DFT results

Cu5YSb [P4/mmm] by DFT (PBEsol) => V/N 16.7 Å^3/atom
SrO2 [Cmcm] by r2SCAN meta-GGA => V/N 17.4 Å^3/atom; vs lab value: SrO2 (I4/mmm): volume = 13.76 Å³/atom (diffraction)